Simulation summary

compound  symmetry  case  theory  remark  result  measured
Ag₅AuIn₂  No. 21  -  PET-OMat-S (machine-learned potential)  -  volume 19 Å³/atom  -
chalcopyrite AgGaS₂  No. 122  at a pressure of 1 GPa  DFT-LDA  -  calculated band gap 1.1 eV  AgGaS2 (chalcopyrite, I-42d) at ambient pressure: band gap = 2.73 eV (300 K)
ScAlO₃  No. 161  +1% uniaxial strain parallel to [1-100]  r2SCAN meta-GGA  -  calculated smallest direct gap 5.346 eV  -
Cu₃In₃Sb₂  No. 25  -  MACE-MPA-0 (machine-learned potential)  -  formation energy 0.1 eV/atom  -
AlB3N4  R3m  -  MACE-MPA-0 (machine-learned potential)  -  volume 7 Å³/atom  -
cubic BaZrO₃  No. 221  +2% uniaxial strain parallel to [111]  DFT-LDA  -  volume 14 Å³/atom  unstrained BaZrO3 (Pm-3m): volume = 14.73 Å³/atom (diffraction)
L11 PtCu  -  (0001)-plane biaxial strain: -1%  DFT (PBE)  -  mean Fermi velocity 7.608 10⁵ m/s; energy relative to the unstrained cell 3.602 meV/atom; mean in-plane stress, positive in tension -4.026 GPa  -
Hf₂Sn₂SeS₇  No. 1  (001)-plane biaxial strain: +1.5%  DFT (PBE)  doubtful: the gap is so narrow that the bands may be inverted  hole mass (harmonic mean over directions) 0.735 m_e  -
PdNiAgIn₂  No. 156  biaxially strained by +1.5% in the (0001) plane, cell otherwise fixed  DFT (PBEsol)  -  density of states within about 0.2 eV of the Fermi level 0.525 states/eV per atom; energy relative to the unstrained cell 6.188 meV/atom; mean in-plane stress, positive in tension 3.677 GPa  -
wurtzite AlAs  No. 186  -  r²SCAN+D3(BJ)  -  shear modulus (Hill average) 43.65 GPa; Young's modulus (Hill average) 110.5 GPa; elastic constant C11 142.9 GPa; elastic constant C12 53.99 GPa; elastic constant C13 37.19 GPa  AlAs (F-43m): shear modulus = 44 GPa, Young's modulus = 116 GPa
NaEuTl₂  No. 123  -  DFT (PBE)  -  net magnetic moment 1.8 μB/atom  -
arsenopyrite FeAsS  -  (100)-plane biaxial strain: -2%  PET-MAD-S 1.6 (machine-learned potential)  -  volume 14 Å³/atom  unstrained FeAsS (P21/c): volume = 14.62 Å³/atom (diffraction)
BaVO2S  P4/mmm  -  DFT (PBEsol)  -  density of states within about 0.2 eV of the Fermi level 0.406 states/eV per atom; spin polarisation near the Fermi level 19.25 %; largest spin moment on one atom 0.314 μB  -
Mn₆PbGe  No. 123  -  PET-OMat-S (machine-learned potential)  not the ground state  lowest optical phonon at the zone centre (negative if imaginary) 113.0 cm⁻¹  -
InYAl₂N₄  No. 111  -  rev-vdW-DF2  -  lowest optical phonon at the zone centre (negative if imaginary) 133.2 cm⁻¹  -
BaSrAsI  No. 160  -  PET-OMAD-S (machine-learned potential)  -  formation energy -1.5 eV/atom  -
ScGaO₃  No. 155  keeping the InGaO₃ lattice  DFT-LDA  -  mean electron effective mass 0.41 m_e  -
B2 CoAl  No. 221  +4.5% [111] uniaxial strain, lateral dimensions fixed  DFT (PBEsol)  without LO-TO splitting  highest zone-center phonon frequency 334 cm-1  -
MnIn2O4  Fd-3m  -  DFT (PBEsol)  -  formation energy -1.5 eV/atom  -
WMoS₂Se₂  No. 187  +0.75% uniaxial strain parallel to [1-100]  PBE+D3(BJ)  -  lowest optical phonon at the zone centre (negative if imaginary) 29.11 cm⁻¹  -
MoSSe  No. 187  (0001)-plane biaxial strain: +1.2%  GFN1-xTB (tight binding)  doubtful: it relaxed to a cell whose proportions differ from the given one's by over 8%  calculated band gap 0.4 eV  MoSSe (P3m1): band gap = 1.96 eV (film, 1 layer, 13 K, scanning tunnelling spectroscopy)
TiW  No. 65  +3% [010] uniaxial strain, lateral dimensions fixed  DFT (PBE)  without LO-TO splitting  highest zone-center phonon frequency 214 cm-1  -
PbCd2S2Se  P3m1  -  DFT (PBEsol)  -  volume 28 Å³/atom  -
Ti2W3  Fmmm  -  r2SCAN meta-GGA  -  density of states within about 0.2 eV of the Fermi level 1.054 states/eV per atom  -
Ta₂Si₄C₅  No. 166  at a pressure of 4.5 GPa  rVV10  -  density of states within about 0.4 eV of the Fermi level 0.181 states/eV per atom  -
HfSnCl₈  No. 3  keeping the HfTiCl₈ lattice  PBE+D3(BJ)  -  calculated band gap 2.4 eV  -
LaPdBiSb  No. 129  -  DFT (PBE)  -  lowest optical phonon at the zone centre (negative if imaginary) 21.74 cm⁻¹  -
In₃Pb₂Se₂  No. 166  -  MACE-MPA-0 (machine-learned potential)  doubtful: it relaxed to a cell whose proportions differ from the given one's by over 8%; without LO-TO splitting  highest zone-center phonon frequency 135 cm-1  -
Co2OS  P-6m2  -  DFT (PBE)  doubtful  density of states within about 0.2 eV of the Fermi level 0.631 states/eV per atom  -
LaScO3  P3m1  -  SevenNet-l3i5 (machine-learned potential)  -  elastic constant C11 162.5 GPa; elastic constant C12 129.5 GPa; elastic constant C13 56.53 GPa; elastic constant C33 100.4 GPa; elastic constant C44 48.14 GPa  -
Re₂VS₄Se₂  -  free-standing 2D crystal  DFT (PBE)  doubtful  work function 4.0 eV  -
WSTe  R3m  -  PBE0@PBE  -  calculated band gap 1.5 eV  -